Benchmark for Li2ReO3 (R-3c)

Lattice constant a
- measured: 4.971 Å (neutron powder diffraction)
- calculated, r2SCAN: 4.986 Å

Lattice constant c
- measured: 14.788 Å (neutron powder diffraction)
- calculated, r2SCAN: 14.83 Å